Calculated properties

r2SCAN predicts that anti-CdCl2-type Y2C ((0001)-plane biaxial strain: +0.8%) has a V/N of 23.5 Å3/atom. When unstrained Y2C (R-3m) is measured, the volume is 22.71 Å³/atom (diffraction).
LDA gives La2Ge2Se (#166) (remark: without LO-TO splitting) a highest optical phonon frequency at Γ of 193 1/cm.
r2SCAN gives RbLi2H3 (#71) a V/N of 13.3 Å3/atom.
rev-vdW-DF2 gives Ti2Co (#139) (at p = 8 GPa) a minimum optical phonon frequency ω_min at the Γ point (imaginary modes negative) of 201.2 1/cm.
LDA gives GaNbO4 (#18) an electron band mass of 1.06 m_0.
r2SCAN gives KBrF2 (#194) a static relative permittivity of 5.2.
r2SCAN predicts that Cs2SI2Cl2Br2 (#69) has a calculated E_g of 1.26 eV.
PBE0 predicts that ordered CdBe2S2.5Se0.5 (#160) has a V/N of 18.1 Å3/atom.
r2SCAN gives RhCu2Al4 (#166) a calculated E_g of 0.00 eV.
PET-MAD-S 1.6 (machine-learned potential) gives Ca3PN3 (P4/mmm) a B_0 of 87 GPa.
HSE06 gives InAl3N4 (P3m1) a calculated E_g of 2.59 eV.
PET-OMat-S (machine-learned potential) predicts that LaAu2Cd2 (I4/mmm) has a V/N of 24.1 Å3/atom.
HSE06 gives CaRu2GeAs (#107) ((100)-plane biaxial strain: +1%) a minimum optical phonon frequency ω_min at the Γ point (imaginary modes negative) of 146.1 1/cm.
CAM-B3LYP gives ZnCdSe2 (P-4m2) a calculated E_g of 4.35 eV. Experiment gives ZnCdSe2 (alloy, F-43m) a band gap of 2.1 eV (experimental value quoted from Adachi's 2009 compilation).
r2SCAN predicts that IrCu4Al5 (#83) has a lattice constant a of 6.601 Å, a unit-cell edge length c of 2.985 Å, a mass density of 7.422 g/cm3 and a mean nearest-neighbour (NN) spacing of 2.549 Å.
MACE-MPA-0 (machine-learned potential) gives Ni3Ag (#12) a V/N of 12.8 Å3/atom.